First-principles data

GGA-PBE gives Fe4Co3Ni (space group Im-3m) (+1% uniaxial strain along [111]) a volume per atom of 11.5 A^3/atom.
PET-OMat-S (machine-learned potential) gives In3 Sn1 (space group I4/mmm) a volume per atom of 27.7 A^3/atom.
r2SCAN+D4 predicts that Se (space group Pm-3m) (R-3m starting geometry) has a volume per atom of 22.0 A^3/atom. When Se (P21/c) is measured, the volume is 28.47 Å³/atom (173 K, diffraction).
PBE+D3 predicts that In3SbBi2 (space group Pmm2) (+1% biaxial strain in the (001) plane) has a volume per atom of 30.7 A^3/atom.
PET-OMat-S (machine-learned potential) predicts that Ag1 H6 Tl1 Zn2 (space group P4/mmm) (at p = 5 GPa) has a volume per atom of 10.1 A^3/atom.
GGA-PBEsol gives TaTe4 (space group P4/mcc) a volume per atom of 28.5 A^3/atom. When TaTe4 (P4cc) is measured, the volume is 28.89 Å³/atom (diffraction).
EAM (force field) gives ordered W0.75Mo0.25Fe2 (space group P3m1) ((10-10) plane strained biaxially by -1%) a volume per atom of 12.7 A^3/atom.
GGA-PBE predicts that Al3 Cu3 Mo1 Nb1 (space group Pm) has a volume per atom of 14.5 A^3/atom.
PET-OMat-S (machine-learned potential) gives ordered Hf0.5Zr0.25Ti0.25O2 (space group Cm) (uniaxial strain ε = +3% along [001]) a volume per atom of 13.8 A^3/atom.
GFN1-xTB (tight binding) predicts that C (space group Fd-3m) ((001) plane strained biaxially by +1.5%) has a volume per atom of 5.7 A^3/atom. In the lab, unstrained C (Fd-3m) shows a volume of 5.67 Å³/atom (diffraction).
PBE+U predicts that Rb2NiC2O6 (space group Fdd2) has a volume per atom of 16.5 A^3/atom.
MACE-MPA-0 (machine-learned potential) gives Mg2 O6 Sn1 Ti1 (space group R3) a volume per atom of 11.2 A^3/atom.
r2SCAN meta-GGA gives Al1 In1 O3 (space group Pm-3m) (at p = 8 GPa) a volume per atom of 9.5 A^3/atom.
GGA-PBEsol predicts that Ga3 N2 P1 (space group P3m1) has a volume per atom of 14.0 A^3/atom.
GGA-PBEsol predicts that cubic perovskite CsCdF3 (space group Pm-3m) ((001) plane strained biaxially by +2%) has a volume per atom of 18.2 A^3/atom.
GGA-PBEsol gives Br1 Cl2 K3 (space group I4/mmm) (uniaxial strain ε = +1% along [110]) a volume per atom of 32.4 A^3/atom.
GGA-PBEsol predicts that ordered W0.5Mo0.5 (space group Cmmm) has a volume per atom of 15.5 A^3/atom.
GGA-PBEsol gives ZrTiO4 (space group C2/m) (-0.75% biaxial strain in the (010) plane) a volume per atom of 13.1 A^3/atom.
rigid-ion Morse (force field) gives MgZnO2 (space group P3m1) (+0.8% biaxial strain in the (0001) plane) a volume per atom of 11.9 A^3/atom.
PET-MAD-S 1.6 (machine-learned potential) predicts that Ni3Cu3Sn2 (space group Pm) has a volume per atom of 13.2 A^3/atom.
PET-OMAD-S (machine-learned potential) predicts that ordered W0.75Mo0.25Ge0.75Si1.25 (space group P4mm) ((001) plane strained biaxially by -1.2%) has a volume per atom of 13.7 A^3/atom.
DFT-LDA gives AlBN2 (space group P-62m) a volume per atom of 10.6 A^3/atom.
GGA-PBE gives ordered Na0.5Li0.5Ta0.5Nb0.5O3 (space group C2) (uniaxial strain ε = -0.5% along [001]) a volume per atom of 13.3 A^3/atom.
GGA-PBEsol gives ordered SnS1.25Se0.75 (space group Cm) ((001) plane strained biaxially by -1%) a volume per atom of 24.0 A^3/atom.
GGA-PBEsol gives beta-HgS (space group F-43m) (remark: doubtful) a volume per atom of 25.6 A^3/atom. Experimentally, it has a volume of 25.05 Å³/atom (diffraction).
GGA-PBEsol predicts that C1 Si1 (space group P63/mmc) has a volume per atom of 8.4 A^3/atom. In experiments on C1 Si1 (R3m), the volume is 10.34 Å³/atom (diffraction).
SCAN predicts that Hf1 O4 Si1 (space group P-4m2) (at p = 20 GPa) has a volume per atom of 9.0 A^3/atom. As measured, Hf1 O4 Si1 (I41/amd) at ambient pressure has a volume of 10.73 Å³/atom (diffraction).
GGA-PBEsol predicts that As1 Br1 Cd1 Hg1 (space group R3m) has a volume per atom of 30.8 A^3/atom.
SevenNet-l3i5 (machine-learned potential) gives Ru7Co (space group Pmmm) (+2.4% biaxial strain in the (001) plane) a volume per atom of 14.0 A^3/atom.
GGA-PBEsol gives Pb3 S1 Se2 Sn1 Te1 (space group Pmmm) a volume per atom of 28.4 A^3/atom.
RPBE predicts that AgCuCl2 (space group P3m1) has a volume per atom of 25.8 A^3/atom.
MACE-MPA-0 (machine-learned potential) predicts that Ca1 Ge2 Hf1 Mg1 (space group Cmmm) ((001) plane strained biaxially by -2%) has a volume per atom of 20.4 A^3/atom.